| Compound | Symmetry | Case | Functional | Remark | ω$_{max}$(Γ) [cm^-1] | experiment |
|---|---|---|---|---|---|---|
| rhombohedral AlGaN$_{2}$ | R3m | +1% biaxial strain parallel to (0001) | PET-MAD-S 1.6 (machine-learned potential) | without LO-TO splitting | 715 | - |
| WS2 | - | sheet, -1% biaxial strain in its plane | PBE | without LO-TO splitting | 431 | - |
| tetragonal Ni$_{6}$FeMn | P4/mmm | - | MACE-MPA-0 (machine-learned potential) | without LO-TO splitting | 275 | - |
| trigonal HfSiC$_{2}$ | P3m1 | - | SevenNet-0 (machine-learned potential) | without LO-TO splitting | 825 | - |
| delafossite copper indium oxide | R$\bar{3}$m | - | PET-OMat-S (machine-learned potential) | without LO-TO splitting | 627 | highest zone-centre phonon = 678 cm⁻¹ (3-layer polytype, powder, Raman) |
| orthorhombic Nb$_{3}$TaN$_{4}$ | Pmm2 | - | PBE | without LO-TO splitting | 575 | - |
| 3C-SiC | F-43m | at 10 GPa | PW91 | without LO-TO splitting | 813 | SiC (3C (zinc blende), F-43m) at ambient pressure: highest zone-centre phonon = 797.5 cm⁻¹ (292 K, FTIR reflectance) |
| trigonal Ga$_{3}$P$_{2}$As | P3m1 | - | PBEsol | without LO-TO splitting | 366 | - |
| orthorhombic MoHfN | Pmn2$_{1}$ | - | PET-OMAD-S (machine-learned potential) | without LO-TO splitting | 586 | - |
| trigonal NiCoTe$_{2}$ | P$\bar{3}$m1 | under uniaxial strain of -2% in the [0001] direction | PBEsol | without LO-TO splitting | 238 | - |
| monoclinic SnGe$_{2}$SiO$_{8}$ | P2 | - | SevenNet-l3i5 (machine-learned potential) | without LO-TO splitting | 773 | - |
| tetragonal Mg$_{2}$SSe | P4/mmm | under uniaxial strain of +0.75% in the [110] direction | PBEsol | without LO-TO splitting | 268 | - |